Computed values

GFN1-xTB (tight binding) run on monoclinic C6Si5Sn [Cm, No. 8], under uniaxial strain of +1.5% in the [001] direction finished: volume = 12 Å³ per atom
DFT (PBE) run on cubic Al3GaN4 [P-43m, No. 215] finished: volume = 11 Å³ per atom
MACE-MPA-0 (machine-learned potential) run on Pd3Co5Si8 [Cm], +3% uniaxial strain along [100] finished: volume = 13 Å³ per atom
SevenNet-l3i5 (machine-learned potential) run on CoNi3Cu8 [Pm-3m], -3.6% biaxial strain in the (110) plane finished: volume = 13 Å³ per atom
DFT (PBEsol) run on LiLaBi2 [P4/nmm], -1.5% uniaxial strain along [110] finished: volume = 27 Å³ per atom
MACE-MPA-0 (machine-learned potential) run on rhombohedral HLiNb2O6 [R3, No. 146], under 3 GPa finished: volume = 10 Å³ per atom
DFT (PBE) run on trigonal InN2Sc [P3m1, No. 156] finished: volume = 15 Å³ per atom
DFT (PBE) run on cubic Swarts reagent [Pm-3m, No. 221] finished: volume = 22 Å³ per atom [experimental value: SbF3 (Ama2): volume = 16.76 Å³/atom (diffraction)]
PET-MAD-S 1.6 (machine-learned potential) run on tetragonal Cu2Se2Tl [I4/mmm, No. 139] finished: volume = 21 Å³ per atom
GFN1-xTB (tight binding) run on rhombohedral As2In5P3 [R3m, No. 160] finished: volume = 27 Å³ per atom
MACE-MPA-0 (machine-learned potential) run on tetragonal O6PbSrZr2 [P4/mmm, No. 123] finished: volume = 15 Å³ per atom
DFT (PBE) run on cubic CdCoEr4 [F-43m, No. 216] finished: volume = 25 Å³ per atom
SevenNet-l3i5 (machine-learned potential) run on rock-salt hafnium(III) nitride [Fm-3m, No. 225] finished: volume = 12 Å³ per atom [experimental value: volume = 11.53 Å³/atom (diffraction)]
DFT (PBEsol) run on CaPt5 [P6/mmm], +1% biaxial strain in the (11-20) plane finished: volume = 18 Å³ per atom
DFT-LDA run on tetragonal K2MoS6Zr [P4/mmm, No. 123], under 6 GPa finished: volume = 21 Å³ per atom
DFT (PBEsol) run on orthorhombic lead(II) titanate [Amm2, No. 38] finished: volume = 12 Å³ per atom [experimental value: PbTiO3 (P4mm): volume = 12.66 Å³/atom (90 K, diffraction)]